## W3MoC4 (Imm2), -1.5% uniaxial strain along [100]
DFT (PBEsol) results
lattice parameter a: 2.855 Å
lattice constant b: 11.31 Å
c: 5.039 Å
density: 14.20 g/cc
average nearest-neighbor distance: 2.179 Å
minimum first-shell distance around C: 2.178 Å

## SiO₂ (C222₁), (001)-plane biaxial strain: +1%
DFT (r2SCAN) results
lattice parameter a: 4.993 Å
lattice constant b: 8.933 Å
c: 8.210 Å
density: 2.180 g/cc
average nearest-neighbor distance: 1.608 Å
minimum first-shell distance around O: 1.603 Å
experiment: SiO2 (C2221): a = 5.034, b = 8.755, c = 8.212 Å (diffraction, on the paper's own axes); unstrained SiO2 (α-tridymite, C2221): density = 2.26 g/cm³

## SmAsO4 (I41/a)
DFT (PBEsol) results
lattice parameter a: 5.093 Å
c: 11.31 Å
density: 6.550 g/cc
average nearest-neighbor distance: 1.835 Å

## SnS2 (Fd-3m)
DFT (PBE) results
lattice parameter a: 10.54 Å
density: 4.145 g/cc
average nearest-neighbor distance: 2.602 Å
experiment: SnS2 (berndtite, P-3m1): density = 4.5 g/cm³ (synthetic)